Computed values

We ran DFT (PBEsol) on cubic cobalt (Im-3m) and found that its volume is 10.7 Å³/atom. When Co (Fm-3m) is measured, the volume is 11.13 Å³/atom (diffraction).